Calculated properties

monoclinic HfSn3S6Se2 (space group C2/m), phosphorus replacing sulfur (PS) (next to 3 Sn), 1 out of 12 by DSH => calculated largest gap near EF 0.911 eV, calculated electronic gap between occupied and empty levels 0.911 eV, cell spin magnetic moment 1 μB, highest spin magnetic moment among all atomic sites 0.464 μB
tetragonal HgGa2Po4 (space group I-42m), aluminum replacing gallium (AlGa), 1 out of 10 by hybrid DFT (HSE06) (remark: doubtful: the k-mesh, or the interpolation on it, may be too coarse) => calculated largest gap near EF 0.220 eV, calculated electronic gap between occupied and empty levels 0.220 eV
RbVOBr4 (space group C2) by LDA+U (remark: doubtful) => calculated largest gap near EF 1.158 eV
tetragonal potassium metaniobate by PBE0-1/3 => calculated largest gap near EF 4.511 eV, calculated electronic gap between occupied and empty levels 4.511 eV
triclinic CuN3C3H4Cl (space group P-1), neutral carbon self-interstitial (C_i), supercell of 24 atoms by r²SCAN0 (remark: doubtful) => calculated largest gap near EF 2.893 eV
BSF (space group Amm2), Br substituting for S, 1 in 8 by DFT-LDA => calculated largest gap near EF 2.390 eV, calculated electronic gap between occupied and empty levels 0.000 eV
orthorhombic Sr2SnO4 (distrontium stannate) (space group Cmce) by BEEF-vdW => calculated largest gap near EF 3.192 eV, calculated electronic gap between occupied and empty levels 3.192 eV [expt.: optical gap = 4.6 eV (roughly, at an unstated temperature, by optical absorption)]
orthorhombic Sc2S3 (discandium trisulfide) (space group Fddd), ruthenium replacing scandium (RuSc) (site 2 of 2), 1 out of 16 by hybrid DFT (HSE06) (remark: doubtful) => calculated largest gap near EF 1.465 eV [expt.: Sc2S3 (Fddd): optical gap = 2.53 eV (at an unstated temperature, by diffuse reflectance, on a powder)]
orthorhombic BaLaNO (space group Pca21), neutral nitrogen self-interstitial (N_i), supercell of 32 atoms by HSE06+SOC => calculated largest gap near EF 1.450 eV, calculated electronic gap between occupied and empty levels 1.450 eV, cell spin magnetic moment 1 μB, highest spin magnetic moment among all atomic sites 0.257 μB, magnitude of the largest atomic orbital magnetic moment 0.011 μB
Ba2LaTaO6 (space group R-3), Y substituting for Ba, 12.5% Y by hybrid DFT (HSE06) => calculated largest gap near EF 4.942 eV, calculated electronic gap between occupied and empty levels 0.000 eV
rutile germanium oxide, magnesium replacing germanium (MgGe), 1 out of 8 by hybrid DFT (HSE06) => calculated largest gap near EF 2.716 eV, cell spin magnetic moment 2 μB, highest spin magnetic moment among all atomic sites 0.279 μB [expt.: undoped GeO2 (rutile, P42/mnm): band gap = 4.6 eV]
rhombohedral Ba3MoO6 (space group R-3) by hybrid DFT (HSE06) => calculated largest gap near EF 3.806 eV, calculated electronic gap between occupied and empty levels 3.806 eV
6H-zinc(II) sulfide, tantalum replacing zinc (TaZn) (site 3 of 3), 1 out of 18 by RS-DDH (remark: doubtful: the moment doesn't fit the electron count, so bands are partly filled on this k-mesh) => calculated largest gap near EF 1.742 eV, calculated electronic gap between occupied and empty levels 0.000 eV, cell spin magnetic moment 1.5 μB, highest spin magnetic moment among all atomic sites 0.895 μB [expt.: undoped ZnS (6H, P63mc): band gap = 3.84 eV]
β′-molybdic oxide, yttrium replacing molybdenum (YMo) (site 2 of 2), 1 out of 8 by hybrid DFT (HSE06) => calculated largest gap near EF 1.246 eV, calculated electronic gap between occupied and empty levels 0.916 eV, highest spin magnetic moment among all atomic sites 0.655 μB [expt.: undoped MoO3 (Pnma): band gap = 2.8 eV (powder, diffuse reflectance)]
CaMg2AsSb (space group P3m1), neutral Mg-on-Ca antisite, 45-atom cell by DSH => calculated largest gap near EF 1.578 eV, calculated electronic gap between occupied and empty levels 1.578 eV
InS (indium(II) sulfide), free-standing 2D crystal by hybrid DFT (HSE06) => calculated largest gap near EF 2.592 eV, calculated electronic gap between occupied and empty levels 2.592 eV